Calculated properties

PW91 run on Ti₆ZnAlC₂ in #123 finished: calculated energy band gap = 0.0 eV
GGA-PBE run on GeSn₃O₄ in #123 finished: crystal density = 6.333 g/cc, mean nearest-neighbour distance = 2.387 angstrom, lattice constant a = 3.549 angstrom, c = 10.26 angstrom, average Ge-site bond length (6 nearest neighbors) = 2.433 angstrom
GGA-PBEsol run on VNbO₄ in #65, (001) plane strained biaxially by -0.8% finished: cell volume per atom = 11 Å³ per atom
MACE-MPA-0 (machine-learned potential) run on Ba₂RuSnO₆ in #123 finished: cell volume per atom = 14 Å³ per atom
PW91 run on B2 RuSi, under an applied pressure of 3 GPa (remark: doubtful) finished: DOS near EF (about ±0.2 eV) = 0.115 states/eV per atom
BLYP run on L12 Ag₃Au in #221, cell parameters taken from Ag₃In (remark: doubtful) finished: Fermi-surface average of vF = 10.23 10⁵ m/s
GGA-PBEsol run on MnN₂O₆ in #205 finished: cell volume per atom = 12 Å³ per atom [observed: volume 11.85 Å³/atom (diffraction)]
GGA-PBEsol run on RbKAu₂ in #225, under an applied pressure of 1 GPa finished: cell volume per atom = 29 Å³ per atom